Simulation summary

crystal, space group, case, method, remark, result, lab value
In3P2As, C222, -, GGA-PBE, -, density 4.885 g/cm^3; average nearest-neighbor distance 2.594 Å; cell length a 6.021 Å; unit cell dimension b 18.05 Å; c lattice constant 6.023 Å, -
LiCa4GaAs4, Cm, +1.6% [001] uniaxial strain, HSE06@PBE, -, theoretical smallest valence-to-conduction band gap at the same k-point 0.814 eV, -
Cu3Au-type Pt3Sn, -, -, r²SCAN, -, mean atomic volume 16 Å³ per atom, volume = 16.00 Å³/atom (diffraction)
WRu, Fd-3m, -, GGA-PBEsol, -, N(E) within ~0.4 eV of EF 0.796 states/eV per atom; total-energy difference E − E(ordered R-3m) -10.99 meV per atom, -
2H-SiC, -, -, non-SCC DFTB (tight binding), -, energy relative to the R3m phase 12.11 meV per atom, -
TaSi2C3, P3m1, +3% uniaxial strain along [0001], GGA-PBEsol, -, N(E) within ~0.2 eV of EF 0.434 states/eV per atom; E_strained − E_unstrained 12.66 meV per atom; applied uniaxial stress (σ > 0 for tension) 11.49 GPa, -
Ni4AuAgSn4, Pm, -, r²SCAN, -, N(E) within ~0.2 eV of EF 0.324 states/eV per atom, -
AgMnO2, Cmcm, +2% biaxial strain in the (001) plane, GGA-PBEsol, -, maximum distance from Ag to its first-shell neighbors 2.068 Å; (001) out-of-plane strain -1.141 %, -
In3AlP4, Pm, -, HSE06@PBE, -, theoretical band gap 1.9 eV, "In3AlP4 (alloy, P63mc): band gap = 2.05 eV (nanostructure, 300 K, cathodoluminescence)"
GeSiO4, C2, under an applied pressure of 12 GPa, PBE+D3(BJ), doubtful, directionally averaged hole effective mass (harmonic mean) 3.072 mₑ, -
Zn3P2, Ia-3, -, HSE, -, theoretical smallest valence-to-conduction band gap at the same k-point 1.115 eV, "Zn3P2 (P42/nmc): band gap = 1.5 eV (300 K, direct)"
InGaSe3, R32, -, r2SCAN+D3(BJ)-ATM, -, mean atomic volume 23 Å³ per atom, -